DFT results

We ran r2SCAN on trigonal Hf2TiC3 (P-3m1, No. 164) and found that its atomic volume is 11.7 A^3/atom.
When SiO2 (P3121) is measured, the volume is 12.56 Å³/atom (diffraction). When SiO2 (C2/m) is calculated with r2SCAN+rVV10, the atomic volume is 13.8 A^3/atom.
When NaTi5O8 (C2/m) is calculated with r2SCAN, the atomic volume is 11.2 A^3/atom.
We ran r2SCAN on orthorhombic LaReBeB3 (Pbam, No. 55) and found that its atomic volume is 12.0 A^3/atom.
When tetragonal AgMg2InS4 (I-42m, No. 121) is calculated with r2SCAN+rVV10, the atomic volume is 23.3 A^3/atom.
Experiment gives Li2CuP (P-3m1) a volume of 13.68 Å³/atom (diffraction). When cubic Li2CuP (F-43m, No. 216) is calculated with HSE06, the atomic volume is 12.0 A^3/atom.
We ran r2SCAN on rhombohedral K2HF (R-3m, No. 166) and found that its atomic volume is 20.4 A^3/atom.
We ran r2SCAN on triclinic Li8Sr8Mg2Ga8Al13SiN31 (P1, No. 1) and found that its atomic volume is 12.0 A^3/atom.